When ThCl3 (space group P63/m) is calculated with DFT-r2SCAN, the atomic volume is 26.9 Å³/atom.
We ran r2SCAN, of the electrons alone, at long wavelengths on cubic perovskite CsCaF3 (space group Pm-3m) and found that its optical index n is 1.507 and its birefringence Δn is 0.000.
When TlTaS3 (space group Pnma) is calculated with r2SCAN+rVV10, averaged at 300 K, the mean hole effective mass m_h* is 1.13 m_e.
We ran DFT-r2SCAN on FeRhIr4 (space group P4/mmm) and found that its ΔE_f is -0.05 eV per atom.
When ScPtSn (space group Pnma) is calculated with DFT-r2SCAN, the atomic volume is 19.9 Å³/atom. In the lab, ScPtSn (P-62c) shows a volume of 19.13 Å³/atom (diffraction).
When CsAgTe (space group P4/nmm) is calculated with DD-r2SCANH with spin-orbit coupling, the calculated bandgap is 1.95 eV.
We ran DFT-PBEsol on Na3MgPd2Hg4 (space group P4/mbm) and found that its atomic volume is 21.3 Å³/atom.
When TiTa5AuGe (space group Pmm2) is calculated with DFT-r2SCAN, the calculated bandgap is 0.00 eV.